Compound, Space group, Theory, Bulk modulus [GPa], measured
Sc4LaBi3O12, P1, GGA-PBEsol, 112, -
In2 S2 Te1, Cc, PET-OMat-S (machine-learned potential), 12, -
In1 Zn2 Zr1, I-4m2, HSE, 87, -
Ba4 Bi5 Zn1, C2/m, PET-MAD-S 1.6 (machine-learned potential), 31, -
Pt6 Si4 Ta1, P-6m2, PET-OMat-S (machine-learned potential), 192, -
TaIrSi, F-43m, r²SCAN, 230, -
Cr1 Hf2 Pd1, Fm-3m, r²SCAN, 161, -
Ga1 In3 P3 Sb1, Pm, GGA-PBEsol, 61, -
ZrCoNiSi2, I-4m2, GGA-PBEsol, 179, -
InP (indium phosphide), -, GGA-PBEsol, 66, bulk modulus 71 GPa (from measured elastic constants)
Al1 Mo4, I4/m, EAM (force field), 180, -
Mo2WN6, C222, BEEF-vdW, 96, -